Calculated properties

- rhombohedral potassium niobium oxide (#160), (0001) plane strained biaxially by +2%, remaining dimensions unchanged: r²SCAN static permittivity 24 [experimental value: unstrained KNbO3 (perovskite, Amm2): static permittivity 700 (298 K)]
- BaPbSe$_2$ (#166): PBEsol static permittivity 28
- NiAs-type barium monoxide (#194), uniaxial strain ε = -1.2% along [1-100]: SG4 static permittivity 27 [experimental value: unstrained BaO (Fm-3m): static permittivity 34 (dielectric measurement up to radio frequencies)]
- Li2TeSeO6F2 (Cm): r²SCAN+D4 static permittivity 5